According to PBEsol, ordered In0.5Ga0.5Se0.75S0.25 in Fmm2 has a volume per atom of 24.0 A^3/atom.
At the SevenNet-0+D3(BJ) (machine-learned potential) level, 3R-MoS2 in R3m shows a volume per atom of 17.1 A^3/atom. As measured, MoS2 (R3m) has a volume of 17.73 Å³/atom (diffraction).
At the SevenNet-0+D3(BJ) (machine-learned potential) level, Y4In4AlGaN10 in P2/m shows a volume per atom of 12.6 A^3/atom.
At the PBEsol level, Ba4Cl3F5 in Pm shows a volume per atom of 23.0 A^3/atom.
At the r2SCAN level, IrPdGe2 in Pmc21 shows a volume per atom of 15.9 A^3/atom.
At the EAM (force field) level, W2Ag intermetallic in P-3m1 shows a volume per atom of 17.0 A^3/atom.
At the MACE-MPA-0+D3(BJ) (machine-learned potential) level, NaCaHSiO4 in P2_1 shows a volume per atom of 11.7 A^3/atom. In experiments on it, the volume is 11.62 Å³/atom (diffraction).
According to PET-MAD-S 1.6 (machine-learned potential), SiSn in P3m1 has a volume per atom of 27.3 A^3/atom.